crystal & space group & case & functional & remark & result & measured \\
\hline
Sn2CoMn & Fm-3m, No. 225 & -0.8% biaxial strain in the (111) plane & PET-OMat-S (machine-learned potential) & not the ground state & E_strain 0.368 meV per atom; average in-plane stress (σ_xx + σ_yy)/2 (tensile > 0) -0.438 GPa & - \\
Zn6CdO7 & Imm2, No. 44 & +2.4% biaxial strain in the (010) plane & MACE-MPA-0 (machine-learned potential) & - & volume per atom 13.3 Å3/atom & - \\
Fe3Li2TeO8 & P6_3mc, No. 186 & +2.25% biaxial strain in the (0001) plane & MACE-MPA-0 (machine-learned potential) & - & volume per atom 11.5 Å3/atom & - \\
PbI2 & - & sheet & PW91 & - & conduction-band effective mass 0.29 m_e & - \\
IrTe2 & C2/m, No. 12 & +2% biaxial strain in the (001) plane & TPSS & - & calculated E_gap 0.00 eV & unstrained IrTe2 (C2/m): band gap 0 eV (a metal, no gap) \\
MnP-type NiSi & Pnma, No. 62 & -1% biaxial strain in the (001) plane & GGA-PBE & - & DOS within ~0.2 eV of E_F 0.297 states/eV per atom; average in-plane stress (σ_xx + σ_yy)/2 (tensile > 0) -2.896 GPa & - \\
Mo3Nb5 & R32, No. 155 & - & AM05 & doubtful & DOS within ~0.2 eV of E_F 1.143 states/eV per atom & - \\
ordered In0.5Ga0.25Al0.25As & P3m1, No. 156 & - & PET-OMat-S (machine-learned potential) & - & heat of formation -0.29 eV per atom & - \\